CSe₂ (#60) | SCAN+rVV10 | calculated energy band gap: 2.52 eV
Au₂SiSe₃ (#9) | PBEsol | calculated energy band gap: 0.95 eV
KAuCl4 (P21/c), +2.4% uniaxial strain along [010], other dimensions held | HSE06@PBE | calculated energy band gap: 2.80 eV
C₃₀H₃₂N₂O₂ (#2), at p = 3 GPa | r2SCAN+D3(BJ) | calculated energy band gap: 0.74 eV
Sr2Mn4PbSi3 (Amm2) | HSE06 | calculated energy band gap: 0.00 eV
CdGeTeO6 (P312) | MN15 | calculated energy band gap: 5.75 eV
CdS (#186) | HSE06@PBE | calculated energy band gap: 2.06 eV [observed: CdS (phase not stated): band gap 2.5 eV (macroscopic crystal)]
orthorhombic antiperovskite Ca₃SiO (#62), ε_biax = +0.5% in the (010) plane | HSE06 | calculated energy band gap: 0.63 eV [observed: unstrained Ca3SiO (Pnma): band gap 0.87 eV (powder, diffuse reflectance)]